{"compound": "LaAlF6 (lanthanum aluminum fluoride)", "space_group": "Fm-3m", "method": "hybrid DFT (HSE06)", "remark": "doubtful", "harmonic mean of the directional hole effective masses [m_0]": 5.856}
{"compound": "L12 FePd3", "system": "uniaxial strain ε = -0.8% along [110]", "method": "DFT (PBEsol)", "net magnetic moment μ [μB/atom]": 1.08, "experimental value": "unstrained FePd3 (Pm-3m): saturation moment per atom 1.1 μB (magnetic induction)"}
{"compound": "epsilon-Ag3Sn", "space_group": "Pmmn", "system": "under +3% shear between [010] and [001]", "method": "PET-OMAD-S (machine-learned potential)", "strain-induced change in total energy [meV/atom]": 0.895, "shear stress component [GPa]": 0.582}
{"compound": "Fe3Se (iron selenide)", "space_group": "Cmcm", "method": "HISS", "computed bandgap [eV]": 0.00}